Computed values

Within DFT-r2SCAN, Cu<sub>3</sub>BaO<sub>4</sub> (Cmmm) is found to have an average volume per atom of 15.0 Å^3/atom. As measured, Cu3BaO4 (Cmmm) has a volume of 14.80 Å³/atom (diffraction).
Within DFT-r2SCAN, MoCr2Ge (Ama2) (at 9 GPa) is found to have a N(E) within ~0.2 eV of E<sub>F</sub> of 0.637 states/eV per atom.
ordered Ge<sub>0.4</sub>Si<sub>0.6</sub> (Imma) (-2% (010) biaxial strain) was studied in DFT-PBEsol, where its strain-induced change in total energy equals 10.25 meV atom⁻¹ and its half-trace of the in-plane stress tensor (compression negative) equals -3.851 GPa.
Within rev-vdW-DF2, VPO5 (P4/nmm) is found to have a theoretical minimum vertical band gap of 1.628 eV.
Within DFT-r2SCAN, SbAlPAs (Cm) is found to have an average volume per atom of 24.9 Å^3/atom.
Li<sub>4</sub>NCl (R-3m) (-1.5% (10-10) biaxial strain) was studied in optB88-vdW, where its strain-induced change in total energy equals 1.678 meV atom⁻¹ and its half-trace of the in-plane stress tensor (compression negative) equals -1.457 GPa.
Within r2SCAN+rVV10, Al<sub>2</sub>Ir<sub>2</sub>FeMnSc<sub>2</sub> (P-4m2) is found to have a magnetization M of 0.75 μB per atom.
Within DFT-PBEsol, NiPtBa<sub>2</sub>O<sub>6</sub> (Fm-3m) is found to have a spin polarization around the Fermi energy of -71.88 %.
Ga<sub>2</sub>Au<sub>2</sub>CaSr (P-3m1) ([0001] axis strained uniaxially by -3%) was studied in DFT-r2SCAN, where its mean transverse strain ε<sub>trans</sub> equals 0.755 %.
Within rev-vdW-DF2, SnTl<sub>2</sub>F<sub>2</sub>Cl<sub>4</sub> (C2/m) (+2% (001) biaxial strain) is found to have a hole conductivity effective mass (directional harmonic mean) of 0.788 m_0, a strain-induced change in total energy of 0.559 meV atom⁻¹ and a half-trace of the in-plane stress tensor (compression negative) of 0.293 GPa.
Within PBEsol+D3, InPS<sub>3</sub>Se (P1) (remark: doubtful: it includes the strain energy of another functional's geometry) is found to have an E<sub>form</sub> of -0.40 eV atom⁻¹.
Within DFT-PBEsol, Zr2VCu3 (P4/mmm) is found to have a second-order elastic constant C<sub>33</sub> of 175.4 GPa, a second-order elastic constant C<sub>44</sub> of 52.19 GPa and an isotropic Poisson ratio (VRH) of 0.406.
Within DFT-PBEsol, BaLa5Te8 (I-4) is found to have a K<sub>0</sub> of 54 GPa.
CaH<sub>2</sub> (Fm-3m) (-0.5% (001) biaxial strain) was studied in LAK, where its average volume per atom equals 13.2 Å^3/atom. Experimentally, unstrained CaH2 (Pnma) has a volume of 12.23 Å³/atom (293 K, diffraction).
C46H44N6S2 (P-1) was studied in r2SCAN+D3(BJ) (remark: doubtful), where its electron effective mass m* equals 2.73 m_0.
Within DFT-r2SCAN, MgCdTe2 (Amm2) is found to have a median photon energy of the optical transitions of 5.073 eV.
CS14 (R-3m) (at 1.5 GPa) was studied in r2SCAN+D3(BJ), where its theoretical minimum vertical band gap equals 2.631 eV.
Within DFT-r2SCAN, Mg4Mo3WN8 (Imm2) (-1% biaxial strain in the (001) plane) is found to have a theoretical minimum vertical band gap of 1.679 eV.
Within WC, In<sub>3</sub>Fe<sub>2</sub> (P-3m1) (+2% (0001) biaxial strain) is found to have an average volume per atom of 19.3 Å^3/atom.
Within PET-MAD-S 1.6 (machine-learned potential), Sn<sub>2</sub>Pb<sub>4</sub>ZnMgSe<sub>4</sub>S<sub>4</sub> (Pm) is found to have an average volume per atom of 26.5 Å^3/atom.
SnLiRbF<sub>6</sub> (P312) was studied in PET-MAD-S 1.6 (machine-learned potential), where its second-order elastic constant C<sub>44</sub> equals 15.43 GPa, its isotropic Poisson ratio (VRH) equals 0.296, its longitudinal wave speed c<sub>L</sub> in a polycrystal equals 3.615 km/s, its v<sub>t</sub> (polycrystal) equals 1.946 km/s and its Debye characteristic temperature from elastic data equals 252.5 K.
Mn<sub>4</sub>EuB<sub>4</sub> (P4<sub>2</sub>/n) was studied in PBE+U, where its a equals 7.155 angstrom and its length of lattice vector c equals 3.925 angstrom.
Within r2SCAN+D3(BJ), Bi<sub>2</sub>OS<sub>2</sub> (P4/nmm) is found to have an average volume per atom of 21.7 Å^3/atom.
Within evGW0@r2SCAN, HgLi<sub>2</sub>GeS<sub>2</sub>Se<sub>2</sub> (Fmm2) (-2% (001) biaxial strain) is found to have a theoretical minimum vertical band gap of 2.848 eV.
PuSi<sub>3</sub> (P4/mmm) was studied in DFT (LDA), where its N(E) within ~0.4 eV of E<sub>F</sub> equals 0.997 states/eV per atom and its maximum site-projected spin moment equals 4.227 Bohr magnetons.
Within DFT-r2SCAN, Mn2Nb5 (I4/mmm) (on the lattice of Ta2Nb5) is found to have a N(E) within ~0.2 eV of E<sub>F</sub> of 1.039 states/eV per atom, a spin polarization around the Fermi energy of -14.38 % and a maximum site-projected spin moment of 3.732 Bohr magnetons.
Within PBEsol+SOC, URh2Si2 (Fmmm) (+0.75% biaxial strain in the (110) plane) is found to have a magnetization M of 0.00 μB per atom.
Within PET-OMAD-S (machine-learned potential), CuSr<sub>8</sub>N<sub>4</sub> (R-3m) is found to have an average volume per atom of 27.2 Å^3/atom.
Within HSE06+D3, C10H6Cl2N2S2 (P-1) is found to have a theoretical energy band gap of 3.47 eV.
Mg<sub>2</sub>AsBiO<sub>6</sub> (R3) (at the lattice parameters of Mg<sub>2</sub>ScBiO<sub>6</sub>) was studied in MS0, where its hole conductivity effective mass (directional harmonic mean) equals 2.374 m_0.
AgCu<sub>2</sub>La<sub>2</sub> (Immm) was studied in DFT-r2SCAN, where its average volume per atom equals 22.4 Å^3/atom.
Within PET-OMat-S (machine-learned potential), RuTiSc (Pmmm) (remark: without LO-TO splitting) is found to have an ω<sub>max</sub>(Γ) of 318 cm⁻¹.